Benchmark for C15H26O3S (P1)

Volume
- calculated, r2SCAN+rVV10: 7.91 Å³/atom
- calculated, MACE-MPA-0+D3(BJ) (machine-learned potential): 9.274 Å³/atom
- calculated, rVV10: 8.081 Å³/atom
- experiment: 8.56 Å³/atom (293 K, diffraction)